First-principles data

At the HSE06 level, the vanadium ruthenium iridium oxide VRuIr2O8 (Immm, no. 71) shows a formation enthalpy of -1.29 eV/atom.

According to HSE06, the yttrium silver selenide YAgSe2 (P2_12_12_1, no. 19) has an average volume per atom of 25.0 A^3/atom.

According to rVV10, monoclinic As2Se3 ((010)-plane biaxial strain: +2.25%, cell clamped out of plane) has a lowest zone-center optical phonon frequency (negative if imaginary) of 14.13 1/cm.

According to PBEsol, the rubidium lithium thallium antimonide RbLiTlSb (R3m, no. 160) has a lowest zone-center optical phonon frequency (negative if imaginary) of 55.50 1/cm, a direction-averaged lattice contribution to the thermal conductivity at 300 K of 0.627 W/mK, a phonon thermal conductivity κ_ph in the plane normal to c at 300 K of 0.737 W/mK, a lattice thermal conductivity κ_L along c at 300 K of 0.408 W/mK and a Tr(κ_L)/3 at 300 K with zero isotopic mass variance of 0.633 W/mK.

According to r²SCAN+D3(BJ), Al4NAs3 (Amm2, no. 38) has an average volume per atom of 18.9 A^3/atom.

At the MACE-MPA-0 (machine-learned potential) level, the nickel tin fluoride NiSnF6 (R-3, no. 148) (at p = 10 GPa) (remark: without LO-TO splitting) shows an ω_max(Γ) of 627 1/cm.

According to LDA, Rb2SeBr4 (I4/mmm, no. 139) has a lowest zone-center optical phonon frequency (negative if imaginary) of 22.04 1/cm.

At the optB88-vdW level, ZrPt2S2Te4 (P3m1, no. 156) shows an average volume per atom of 25.1 A^3/atom.

Experiment gives unstrained AlN (phase not stated) a band gap of 6.2 eV (298 K, second group's measurement, ±0.1 eV, optical absorption). At the HSE06 level, B1 AlN (-3% isotropic strain within the (110) plane) shows a calculated electronic band gap of 5.49 eV.

According to HSE06, Ba5Ca3Cd2 (P1) has an average volume per atom of 48.3 A^3/atom.

According to r²SCAN+D4, Na3TeF (Pm-3m, no. 221) has a lowest zone-center optical phonon frequency (negative if imaginary) of 114.8 1/cm, an orientationally averaged electronic relative permittivity ε_r,∞ of 3.698, a long-wavelength index of refraction (isotropic average) of 1.923 and a signed birefringence (n_ε − n_ω) of 0.000.

At the PBEsol level, Tl2HSBr (P2_1/m, no. 11) shows a static ε_r of 31.2.

At the HSE12 level, RuCuAl4 intermetallic (R-3m, no. 166) shows a density of states within about 0.2 eV of the Fermi energy of 0.274 states/eV per atom.

At the OFR2 level, YRuZn2 intermetallic (I4/mmm, no. 139) shows a density of states within about 0.2 eV of the Fermi energy of 0.372 states/eV per atom and a Fermi velocity averaged over the Fermi surface of 6.089 10⁵ m/s.

In experiments on unstrained SrAuSb (P63/mmc), the volume is 27.40 Å³/atom (diffraction). According to BEEF-vdW, SrAuSb (P-6m2) (+1.6% uniaxial strain along [11-20]) has an average volume per atom of 29.9 A^3/atom.

According to WC, AgGa2AsTe2 (I-4m2, no. 119) has a highest zone-center phonon frequency of the computed cell of 245.9 1/cm.

According to HSE06, SrMg7O8 (P3m1) has an average volume per atom of 12.9 A^3/atom.

According to r2SCAN, the iron chromium sulfide FeCr2S4 (C2/m, no. 12) (at p = 12 GPa) has a maximum distance from Fe to its first-shell neighbors of 2.226 Å and a dilatation ΔV/V of -7.710 %.

According to PBEsol, KAgSe (Cmcm) has a lowest zone-center optical phonon frequency (negative if imaginary) of 36.70 1/cm.

According to rVV10, Ba2AsPS6 (R3, no. 146) (with the lattice vectors of Ca2AsPS6) (remark: without LO-TO splitting) has an ω_max(Γ) of 602 1/cm.

At the PBEsol level, BaSrBi2O2Te3 (Cm) shows a calculated lowest direct band-gap energy E_dir of 1.225 eV.

At the r2SCAN level, HfScAg8 intermetallic (P4/m, no. 83) shows a mass per unit volume of 10.20 g cm⁻³, a mean nearest-neighbour (NN) spacing of 2.895 Å, a length of lattice vector a of 6.621 Å, a c of 4.033 Å and an average distance from the Hf site to its 12 nearest neighbors of 2.920 Å.

According to PBEsol, Ag2HgGeS4 (I-42m) has an average volume per atom of 22.4 A^3/atom.

According to rSCAN, Sc3Se2S (Immm, no. 71) (uniaxial [001] strain of +2%, laterally clamped) has a density of states within about 0.2 eV of the Fermi energy of 0.520 states/eV per atom.

At the PBEsol level, AgAu2TeSe3Cl (Cm, no. 8) (remark: doubtful) shows an orientationally averaged electronic relative permittivity ε_r,∞ of 13.65 and a long-wavelength index of refraction (isotropic average) of 3.694.

At the r2SCAN level, GaAl4PAs4 (Imm2) (at 3 GPa) shows a static ε_r of 10.3.

According to PBEsol, Ta2Ru3 (I4/mmm) has a (ρλ)_c of 40.00 10⁻¹⁶ Ω m².

At the optPBE-vdW level, the cesium gold bromide Cs3AuBr2 (Immm, no. 71) shows an average volume per atom of 49.3 A^3/atom.

At the PBEsol level, AlInSbBi (Pmm2, no. 25) (-0.8% isotropic strain within the (010) plane) shows a lowest zone-center optical phonon frequency (negative if imaginary) of 32.79 1/cm.

At the MACE-MPA-0 (machine-learned potential) level, Sr2LaTaO6 (C2/m) shows an average volume per atom of 15.6 A^3/atom.

At the PET-MAD-S 1.6 (machine-learned potential) level, CsLaSTe (R3m, no. 160) shows a direction-averaged lattice contribution to the thermal conductivity at 300 K of 1.833 W/mK, a phonon thermal conductivity κ_ph in the plane normal to c at 300 K of 2.126 W/mK, a lattice thermal conductivity κ_L along c at 300 K of 1.246 W/mK and a Tr(κ_L)/3 at 300 K with zero isotopic mass variance of 1.842 W/mK.

At the PBEsol level, RhCu2Al3 intermetallic (Cmmm, no. 65) shows an average volume per atom of 13.0 A^3/atom.